According to r²SCAN, Y3Rh [Pnma] has a magnetisation of 0.057 T and a spin polarisation at Fermi level of -5 %.
At the r²SCAN level, Rb2TlRhF6 [Fm-3m] shows an electron density of states mass of 11 m_e, an effective density of conduction states at 300 K of 9e+20 per cm³, a distance to the next conduction band of 0.00 eV, a hole mass of 28 m_e, a hole density of states mass of 39 m_e and an effective density of valence states at 300 K of 6.1e+21 per cm³.
At the r²SCAN level, SrRuF6 [R-3m] shows an energy above hull of 0.0 meV/atom, a cohesive energy of 4.54 eV/atom and a density of 4.75 g/cm³.
In the lab, EuPdIn (Pnma) shows a volume of 23.71 Å³/atom (diffraction). At the r²SCAN level, EuPdIn [P-62m] shows a volume of 23.6 Å³ per atom.
At the r²SCAN level, Ca3Au3Si [C2/m] shows a width of hyperbolic range of 0.00 eV and a mean interband ε2 from 800 to 2500 nm of 30.
According to r²SCAN+rVV10, EuPd2Bi2 [P4/nmm] has a mean Bader basin volume (Eu) of 22.4 Å³, a mean Bader basin volume (Pd) of 22.8 Å³ and a mean Bader basin volume (Bi) of 27.6 Å³.
According to r²SCAN, ScFeP [P-62m] has a permittivity at 633 nm (ε1) of 7.3 and a permittivity at 633 nm (ε2) of 18.
According to r²SCAN+U, ZnCoP2O7 [P-1] has a hole mass (at 11° from [111]) of 9.3 m_e, a hole mass (at 14° from [1−10]) of 13 m_e and a hole mass (at 18° from [01−1]) of 17 m_e.